DFT results

When Ge₃Si (P-4m2) (+2.4% (001) biaxial strain) is calculated with LDA, the calculated bandgap energy is 0.15 eV.
We ran HSE06 on LaMnOP (P4/nmm) (pressurized to 4 GPa) and found that its calculated bandgap energy is 1.77 eV. As measured, LaMnOP (P4/nmm) at ambient pressure has a band gap of 1.0 eV (295 K, infrared transmission).